Within DFT (PBEsol), a neutral O vacancy (next to 3 Hf and 1 Zr) in Hf2ZrTiO8 (Pm) (24-atom cell) is found to have a calculated largest eigenvalue gap in the neighborhood of the Fermi level of 2.241 eV and a calculated HOMO-LUMO gap of 0.469 eV.

Within revPBE, orthorhombic In5Al2P6As (Imm2) is found to have a calculated largest eigenvalue gap in the neighborhood of the Fermi level of 0.769 eV and a calculated HOMO-LUMO gap of 0.769 eV.

Within DFT (PBEsol), NaTlO2 (R-3m) is found to have a calculated largest eigenvalue gap in the neighborhood of the Fermi level of 0.641 eV and a calculated HOMO-LUMO gap of 0.641 eV.

Within LAK, trigonal ordered CdSe0.5Te0.5 (P3m1) is found to have a calculated largest eigenvalue gap in the neighborhood of the Fermi level of 0.812 eV and a calculated HOMO-LUMO gap of 0.812 eV.

Within PBE0, the P_{Te} defect (site 1 of 2) in ε-GaTe (on 1 of 16 sublattice sites) (remark: doubtful) is found to have a calculated largest eigenvalue gap in the neighborhood of the Fermi level of 0.586 eV, a net magnetic moment of the simulation cell (spin only) of 0.500 μ_B and a largest single-site spin moment (m_max) of 0.083 μ_B. Measurements on undoped GaTe (layered, C2/m) find a band gap of 1.8 eV (0 K).

Within rev-vdW-DF2, As substituting for Se in 2H-WSe2 (P63/mmc) (1 in 16) is found to have a calculated largest eigenvalue gap in the neighborhood of the Fermi level of 0.721 eV and a calculated HOMO-LUMO gap of 0.000 eV. Experiment gives undoped WSe2 (2H, P63/mmc) a band gap of 1.2 eV (bulk, indirect).

Within PBE+D3, the N_{O} defect (1-fold site) in orthorhombic CdSeO3 (Pnma) (dopant: N, 4.17%) is found to have a calculated largest eigenvalue gap in the neighborhood of the Fermi level of 2.313 eV and a calculated HOMO-LUMO gap of 0.624 eV.

Within PBEsol0, the Ni_{Zr} defect in cubic perovskite BaZrO3 (on 1 of 8 sublattice sites) is found to have a calculated largest eigenvalue gap in the neighborhood of the Fermi level of 2.235 eV and a calculated HOMO-LUMO gap of 2.187 eV. In the lab, undoped BaZrO3 (cubic perovskite, Pm-3m) shows a band gap of 5.3 eV.

The Sr_{Sc} defect (site 1 of 2) in monoclinic Sc2InAlN4 (P2/m) (at a (001) biaxial strain of -0.5% (ordered structure's axes), site fraction 1/8) was studied in r2SCAN meta-GGA (remark: doubtful: the moment doesn't fit the electron count, so bands are partly filled on this k-mesh), where its calculated largest eigenvalue gap in the neighborhood of the Fermi level equals 1.278 eV and its calculated HOMO-LUMO gap equals 0.000 eV.

The Se_{Cl} defect in CdCl2-type NiCl2 (R-3m) (12.5% Se doping, -4.5% biaxial strain in the (0001) plane) was studied in HSE06 hybrid DFT, where its calculated largest eigenvalue gap in the neighborhood of the Fermi level equals 1.532 eV, its calculated HOMO-LUMO gap equals 0.000 eV, its net magnetic moment of the simulation cell (spin only) equals 7 μ_B and its largest single-site spin moment (m_max) equals 1.609 μ_B. As measured, undoped NiCl2 (R-3m) has a band gap of 4.7 eV.

Within HSE06@PBE, the S_{Se}⁰ defect (site 1 of 2) in monoclinic WSeS (C2/m) (periodic cell with 24 atoms) is found to have a calculated largest eigenvalue gap in the neighborhood of the Fermi level of 1.370 eV and a calculated HOMO-LUMO gap of 1.370 eV. Experimentally, WSeS (P3m1) has an optical gap of 1.84 eV (film, 1 layer, photoluminescence band centre).

rhombohedral GeSb2Te4 (R3m) was studied in HSE06@PBE, where its calculated largest eigenvalue gap in the neighborhood of the Fermi level equals 0.300 eV and its calculated HOMO-LUMO gap equals 0.300 eV.

Within revPBE, rhombohedral ordered Ge0.1Si0.9 (R3m) is found to have a calculated largest eigenvalue gap in the neighborhood of the Fermi level of 0.575 eV and a calculated HOMO-LUMO gap of 0.575 eV.

Within HSE06@PBE, the O_{i}⁰ defect in alpha-PbO2-type GeO2 (periodic cell with 24 atoms) is found to have a calculated largest eigenvalue gap in the neighborhood of the Fermi level of 3.394 eV and a calculated HOMO-LUMO gap of 3.394 eV. Experimentally, undoped GeO2 (rutile, P42/mnm) has a band gap of 4.6 eV.

The Ga_{Cd} defect in tetragonal CdIn2O4 (I41/amd) (on 1 of 4 sublattice sites) was studied in DFT (PBEsol), where its calculated largest eigenvalue gap in the neighborhood of the Fermi level equals 0.728 eV and its calculated HOMO-LUMO gap equals 0.000 eV.

Within RPBE, rhombohedral CsICl2 (R-3m) is found to have a calculated largest eigenvalue gap in the neighborhood of the Fermi level of 2.305 eV and a calculated HOMO-LUMO gap of 2.305 eV.

monoclinic MgCdZnO3 (Cm) was studied in r2SCAN meta-GGA, where its calculated largest eigenvalue gap in the neighborhood of the Fermi level equals 1.323 eV and its calculated HOMO-LUMO gap equals 1.323 eV.

The Ba_{Rb} defect (site 1 of 2) in rhombohedral Rb2CaSnCl6 (R3) (on 1 of 6 sublattice sites) was studied in HSE06@PBE, where its calculated largest eigenvalue gap in the neighborhood of the Fermi level equals 2.680 eV, its calculated HOMO-LUMO gap equals 1.742 eV, its net magnetic moment of the simulation cell (spin only) equals 1 μ_B and its largest single-site spin moment (m_max) equals 0.242 μ_B.

A 2D form of PtSe2 was studied in DFT (PBEsol), where its calculated largest eigenvalue gap in the neighborhood of the Fermi level equals 1.364 eV and its calculated HOMO-LUMO gap equals 1.364 eV.

rhombohedral MnS (R-3m) was studied in WC, where its calculated largest eigenvalue gap in the neighborhood of the Fermi level equals 0.573 eV and its calculated HOMO-LUMO gap equals 0.573 eV.

hexagonal TiSiC2 (P63mc) was studied in DFT (PBE), where its calculated largest eigenvalue gap in the neighborhood of the Fermi level equals 1.010 eV and its calculated HOMO-LUMO gap equals 1.010 eV.

Within WC, the Si_{N} defect in rhombohedral Al6C3N2 (R-3m) (on 1 of 6 sublattice sites) (remark: doubtful: the moment doesn't fit the electron count, so bands are partly filled on this k-mesh) is found to have a calculated largest eigenvalue gap in the neighborhood of the Fermi level of 0.390 eV and a calculated HOMO-LUMO gap of 0.000 eV.

2H-AlP was studied in B3LYP, where its calculated largest eigenvalue gap in the neighborhood of the Fermi level equals 3.461 eV and its calculated HOMO-LUMO gap equals 3.461 eV. When AlP (F-43m) is measured, the band gap is 2.45 eV (300 K, indirect).

Within HSE06@PBE, tetragonal Na6AsPS8 (P-4) is found to have a calculated largest eigenvalue gap in the neighborhood of the Fermi level of 2.844 eV and a calculated HOMO-LUMO gap of 2.844 eV.